Calculations on TlPr(SeO₄)₂ in R-3, no. 148 with r²SCAN yield an atomic volume of 17 Å³ per atom.
With r²SCAN, we obtain for V₄C₂AsP in P-6m2, no. 187 an atomic volume of 11 Å³ per atom.
Calculations on Zr₂CrSi₂ in C2/m, no. 12 with r²SCAN yield an atomic volume of 17 Å³ per atom.
Calculations on PdAuZn₄ in C2/m, no. 12 with r²SCAN yield an atomic volume of 15 Å³ per atom.
With r²SCAN, we obtain for Rh₂TiS₄ in C2/m, no. 12 an atomic volume of 17 Å³ per atom.
With r2SCAN+rVV10, we obtain for Ba6P2NS in P21/c an atomic volume of 33 Å³ per atom.
Calculations on LaSc7 in Fm-3m with r²SCAN yield an atomic volume of 26 Å³ per atom.
Calculations on Ba₃In₂Ga₂ in Immm, no. 71 with r²SCAN yield an atomic volume of 36 Å³ per atom.
With r²SCAN, we obtain for ScNbSnC in P6₃mc, no. 186 an atomic volume of 17 Å³ per atom.
With r²SCAN, we obtain for ZrIrPtZn in I-4m2, no. 119 an atomic volume of 16 Å³ per atom.
Calculations on Ba2Sr5Ca4 in C2/m with r²SCAN yield an atomic volume of 53 Å³ per atom.
With r²SCAN, we obtain for NbVCo in Imma an atomic volume of 14 Å³ per atom.
With r²SCAN, we obtain for TiPd5Zn4 in P4/mmm an atomic volume of 14 Å³ per atom.
Calculations on MnFe5Rh6 in Cmmm with r²SCAN yield an atomic volume of 14 Å³ per atom.
With r²SCAN, we obtain for Hf₃Cu₂Ge₃ in Cmcm, no. 63 an atomic volume of 16 Å³ per atom.
With r²SCAN, we obtain for La₂Ir₇ in P6₃/mmc, no. 194 an atomic volume of 18 Å³ per atom.
Calculations on Rb3Tl2PuO6 in C2/m with r2SCAN+U yield an atomic volume of 20 Å³ per atom.
Calculations on Fe₂OCl₂ in Fddd, no. 70 with r2SCAN+U yield an atomic volume of 17 Å³ per atom.
With r²SCAN, we obtain for Li₆Zr₂O₇ in C2/c, no. 15 an atomic volume of 10 Å³ per atom. Measurements on it find a volume of 10.46 Å³/atom (diffraction).
With r²SCAN, we obtain for Sr₂AlH₇ in C2/c, no. 15 an atomic volume of 12 Å³ per atom.
Calculations on C₁₅H₁₂O₇ in P-1, no. 2 with r2SCAN+rVV10 yield an atomic volume of 9 Å³ per atom.
With r²SCAN, we obtain for V₅Mo₆Al in Cmmm, no. 65 an atomic volume of 15 Å³ per atom.
Calculations on K₃WO₃F₃ in R3, no. 146 with r²SCAN yield an atomic volume of 17 Å³ per atom.
Calculations on Li₄Ag₄Au in I4/mmm, no. 139 with r²SCAN yield an atomic volume of 16 Å³ per atom.
Calculations on ReCoB in Pnma with r²SCAN yield an atomic volume of 10 Å³ per atom. Experiment gives it a volume of 9.94 Å³/atom (diffraction).
Calculations on Cs2SCl4 in I4/mmm with r2SCAN+rVV10 yield an atomic volume of 36 Å³ per atom.
With r2SCAN+rVV10, we obtain for YIn5I8 in C2 an atomic volume of 39 Å³ per atom.
With r2SCAN+rVV10, we obtain for K₂MnU₂Te₆ in C2/m, no. 12 an atomic volume of 37 Å³ per atom.
With r²SCAN, we obtain for Sc₄Mg₅Ni₂ in P2/m, no. 10 an atomic volume of 21 Å³ per atom.
Calculations on Ba₂Au₂Sn₃ in Cmcm, no. 63 with r²SCAN yield an atomic volume of 30 Å³ per atom.
With r²SCAN, we obtain for DyPdGe in Pmmn an atomic volume of 19 Å³ per atom.
With r²SCAN, we obtain for PbSn(PO4)2 in P21/c an atomic volume of 13 Å³ per atom.